Calculated properties

1. TaZr2W4Al [P4/mmm, No. 123], on the lattice of TaNb2W4Al: r2SCAN meta-GGA average DOS within approximately ±0.2 eV of the Fermi level 0.919 states/eV per atom
2. niobium nitride (NbN) [Fm-3m, No. 225]: DFT (PBEsol) average DOS within approximately ±0.2 eV of the Fermi level 0.504 states/eV per atom
3. MoAsF [R3m, No. 160], +1.5% uniaxial strain along [1-100]: PBE+D3(BJ) (remark: doubtful) hole conductivity effective mass (directional harmonic mean) 1.685 m₀
4. Cr3RuCN3 [P3m1, No. 156], on the lattice of Mo3RuCN3: DFT (PBE) net magnetic moment μ 0.4 μ_B/atom
5. ScCu6Al6 [Immm, No. 71]: PBEsol+SOC average DOS within approximately ±0.4 eV of the Fermi level 0.299 states/eV per atom
6. cubic Laves phase NaPt2: AM05 incompressibility 140 GPa
7. NbFeB [P-62m, No. 189]: PET-OMat-S (machine-learned potential) average volume per atom 11 Å³ per atom; vs expt.: volume 11.22 Å³/atom (diffraction)
8. dihafnium nitride (Hf2N) [P42/mnm, No. 136], at 16 GPa: DFT (PBEsol) average DOS within approximately ±0.2 eV of the Fermi level 0.411 states/eV per atom
9. SnMoO5 [Amm2]: DFT (PBEsol) theoretical band gap 0.0 eV
10. ordered Ge1.5Si1.5N4 [C2, No. 5]: DFT (PBE) theoretical smallest valence-to-conduction band gap at the same k-point 3.075 eV
11. InGaSe2, sheet: DFT (PBEsol) unit-cell edge length a 3.862 Å, average nearest-neighbor distance ⟨d_NN⟩ 2.554 Å, thickness excluding van der Waals radii 5.095 Å
12. CdVAsO6 [P-1, No. 2]: PET-MAD-S 1.6 (machine-learned potential) incompressibility 53 GPa
13. ZrSiGe2 [P3m1, No. 156]: DFT (PBEsol) average DOS within approximately ±0.2 eV of the Fermi level 0.712 states/eV per atom
14. CGe4Si7 [Cm, No. 8]: DFT (PBEsol) average volume per atom 19 Å³ per atom
15. SnSeTe [P3m1, No. 156], on the lattice of PtSeTe: rev-vdW-DF2 average DOS within approximately ±0.2 eV of the Fermi level 0.398 states/eV per atom, ⟨v_F⟩ 9.560 10⁵ m/s
16. ordered Sn0.1Si0.4Ge0.5 [I-4m2, No. 119], -3.6% biaxial strain in the (001) plane, other dimensions held: DFT (PBE) theoretical band gap 0.1 eV
17. TiSi3C3Sn [P3m1, No. 156]: PET-OMat-S (machine-learned potential) (remark: doubtful: it includes the strain energy of another functional's geometry) enthalpy of formation 0.0 eV/atom
18. IrNi3Si4 [R3, No. 146]: PET-OMat-S (machine-learned potential) lowest Γ-point phonon frequency excluding acoustic modes (imaginary reported as negative) 109.6 cm⁻¹
19. NaZnO4 [P2/m, No. 10], -0.75% uniaxial strain along [010]: DFT-LDA average volume per atom 10 Å³ per atom
20. NiAg7 [Cmmm, No. 65]: PET-OMat-S (machine-learned potential) lowest Γ-point phonon frequency excluding acoustic modes (imaginary reported as negative) 52.47 cm⁻¹
21. KMgLaH6 [P3m1, No. 156], on the lattice of KMgYH6: r2SCAN meta-GGA theoretical band gap 3.3 eV
22. tetragonal zirconium oxysulfide [P4/nmm, No. 129]: r2SCAN meta-GGA (remark: without LO-TO splitting) highest phonon wavenumber at q = 0 (without LO–TO splitting) 570 cm⁻¹
23. Co2PdNi3 [P3m1, No. 156], -1.5% biaxial strain in the (0001) plane: PET-OMat-S (machine-learned potential) average volume per atom 11 Å³ per atom
24. SnGeBi2Te5 [R3m]: DFT-LDA enthalpy of formation -0.2 eV/atom